compound	space group	case	functional	remark	result	observed
orthorhombic AlYO3	-	-	revTPSS	-	lattice constant a 5.335 Å; lattice constant b 7.399 Å; lattice constant c 5.194 Å	a = 3.68 Å (perovskite, pseudocubic one-formula cell, on the paper's own axes)
ScPrO3	Pnma	-	r²SCAN	of the electrons alone, at long wavelengths	refractive index 2.14; birefringence 0.0533	ScPrO3 (Pnma): refractive index = 2.15 (film, at 400 nm, ellipsometry)
rutile MnF2	P42/mnm	-	PBE+D3	D3 may have made this false; the highest polar mode's	TO phonon at Γ 342 cm⁻¹	-
langbeinite-type Tl2Cd2S3O12	-	-	optB86b-vdW	-	volume 14.6 Å³/atom	volume = 14.69 Å³/atom (diffraction)
hexagonal ReB2	P63/mmc	-	optB86b-vdW	-	energy of formation -0.43 eV/atom	-
Ga5Ba4LiSe12	P-421c	on the r2SCAN+rVV10 structure	CAM-B3LYP	-	calculated band gap 5.56 eV	-
triclinic TlSbS2	-	-	SCAN	-	lattice constant a 6.198 Å; lattice constant b 6.429 Å; lattice constant c 11.853 Å; cell angle α 101.50 degrees; cell angle β 97.21 degrees; cell angle γ 104.15 degrees	a = 6.123, b = 6.293, c = 11.838 Å (on the paper's own axes)
ilmenite NaBiO3	R-3	-	r²SCAN	-	energy of formation -1.28 eV/atom	-